DFT results

When mullite-type Bi2Fe4O9 is calculated with r2SCAN0, the calculated band gap is 5.06 eV. In the lab, it shows an optical gap of 2.13 eV (mullite-type, powder, direct transition, calcined above 873 K, diffuse reflectance).
We ran LAK on tetragonal dimercury difluoride (space group I4/mmm) and found that its calculated band gap is 1.80 eV.
When tetragonal barium molybdate(VI) is calculated with BLYP, the calculated band gap is 3.94 eV. As measured, it has an optical gap of 4.3 eV (scheelite, powder, solid-state synthesis at 900 C, crystallite size 154 nm, UV-Vis absorption).
We ran PBE0 on Cs3Bi2Br9 (space group P-3m1) (on the r2SCAN+rVV10 structure) and found that its calculated band gap is 3.78 eV. As measured, it has an optical gap of 2.62 eV (powder, absorption edge).
We ran r2SCANh on defect chalcopyrite CdIn2Te4 (space group I-4) (on the r2SCAN+rVV10 structure) and found that its calculated band gap is 1.82 eV. Measurements on it find a band gap of 1.27 eV (optical absorption).
We ran HSE06, corrected for spin-orbit coupling on empressite (AgTe) and found that its calculated band gap is 0.72 eV. When it is measured, the band gap is 0.73 eV (orthorhombic).
When monoclinic NaSb (space group P21/c) (on the r2SCAN+rVV10 structure) is calculated with HISS, the calculated band gap is 1.11 eV. Experiment gives it a band gap of 0.8 eV (monoclinic, approximate).
When orthorhombic Th2Se5 (space group Pbcn) (on the r2SCAN structure) is calculated with HSE, the calculated band gap is 1.36 eV.
We ran HLE17 on defect chalcopyrite ZnGa2Se4 (space group I-4) (on the r2SCAN structure) and found that its calculated band gap is 2.09 eV. In experiments on it, the band gap is 2.2 eV (defect chalcopyrite, 298 K, approximate).
We ran HSE on orthorhombic monocalcium gallate (space group Pna21) and found that its calculated band gap is 4.86 eV.
We ran TASK on CsSbSe2 (space group P21/c) (on the r2SCAN+rVV10 structure) and found that its calculated band gap is 2.13 eV.
We ran vdW-DF2 on hexagonal Pr3Ga3Ge2O10S3 (space group P-62c) (remark: 4f levels left out) and found that its calculated band gap is 2.61 eV.
We ran HSE06 with spin-orbit coupling on tetragonal cuprous azide (space group I41/a) (on the r2SCAN structure) and found that its calculated band gap is 2.35 eV. Experiment gives CuN3 (I41/a) a band gap of 4.17 eV.
We ran r2SCAN with spin-orbit coupling on monoclinic TlAsSe2 (space group P21/c) (on the r2SCAN+rVV10 structure) and found that its calculated band gap is 1.13 eV.
When orthorhombic lanthanum gallium oxide (space group Pnma) (on the r2SCAN structure) is calculated with HSE, the calculated band gap is 5.41 eV. As measured, it has a band gap of 4.4 eV (orthorhombic perovskite).
When AsSeI (space group P21/c) is calculated with HSE, the calculated band gap is 2.51 eV.